DFT-PBEsol predicts that GeWTe8 (P422) has a calculated energy band gap of 0.00 eV. rSCAN gives wurtzite InSb (P63mc) (+2.4% biaxial strain in the (11-20) plane) a calculated energy band gap of 0.00 eV. As measured, unstrained InSb (ZnS type, F-43m) has a band gap of 0.17 eV (298 K). r²SCAN+rVV10 gives Sn4SiSe10 (P-3m1) a direction-averaged hole mass m_h (harmonic mean) of 0.738 m0. SCAN gives Na4Br3Cl (Pm-3m) (-1% biaxial strain in the (001) plane) a direction-averaged hole mass m_h (harmonic mean) of 1.045 m0, an energy difference ΔE with respect to the unstrained lattice of 0.949 meV atom⁻¹ and an average in-plane stress (tensile positive) of -0.571 GPa. DFT-PBEsol predicts that a sheet of gold carbide AuC12 has a work function of 4.60 eV. DFT-PBE gives AgInAu2Sn intermetallic (P3m1) (-2.4% biaxial strain in the (10-10) plane) a density of states within about 0.2 eV of the Fermi energy of 0.354 states/eV per atom and an average in-plane stress (tensile positive) of -0.280 GPa. DFT-PBEsol gives vacancy-ordered double perovskite Rb2SnBr6 (Fm-3m) (-2.25% biaxial strain in the (001) plane, other dimensions held) an energy difference ΔE with respect to the unstrained lattice of 3.645 meV atom⁻¹ and an average in-plane stress (tensile positive) of -0.784 GPa. MACE-MPA-0 (machine-learned potential) predicts that the zinc phosphide Zn3P2 (Ia-3) has a volume of 18.9 Å3/atom. When Zn3P2 (P42/nmc) is measured, the volume is 18.59 Å³/atom (diffraction). GW (G0W0 from PBE) predicts that GeSi2O6 (C2) has a calculated lowest direct bandgap of 7.880 eV. PBE0@PBE predicts that GaAl2B3N6 (Cm) (-0.75% uniaxial strain along [010]) has a calculated energy band gap of 3.51 eV. HSE06@PBE gives Ge2Sb2SeTe4 (Cm) a calculated lowest direct bandgap of 0.581 eV. Experimentally, Ge2Sb2SeTe4 (alloy, R-3m) has a band gap of 0.59 eV (film, FTIR reflectance and ellipsometry). SevenNet-l3i5+D3(BJ) (machine-learned potential) predicts that the indium gallium aluminum oxide In2GaAlO6 (Cm) (-2% biaxial strain in the (001) plane) has an energy difference ΔE with respect to the unstrained lattice of 7.215 meV atom⁻¹ and an average in-plane stress (tensile positive) of -4.895 GPa. DFT (LDA) gives the lead iron tantalum oxide Pb2FeTaO6 (P4/mmm) (+5.4% shear strain between [110] and [001]) (remark: not the ground state) a density of states within about 0.2 eV of the Fermi energy of 0.311 states/eV per atom, a spin polarization P close to the Fermi level of -52.67 % and a maximum local spin moment of 2.762 μ_B. Experimentally, unstrained Pb2FeTaO6 (alloy, R3m) has an ordered moment of 3.08 μB (for Fe, 10 K, neutron powder diffraction). PET-MAD-S 1.6 (machine-learned potential) predicts that the cadmium zinc telluride CdZnTe2 (P-4m2) (remark: without LO-TO splitting) has a top zone-centre optical mode of 173 cm⁻¹. PET-OMAD-S (machine-learned potential) gives zinc-blende AlP (F-43m) an energy difference ΔE with respect to the wurtzite phase of -4.23 meV atom⁻¹. PBE+D3(BJ) predicts that Ga8Se7S (P3m1) (-1.2% biaxial strain in the (0001) plane) has a calculated lowest direct bandgap of 1.087 eV.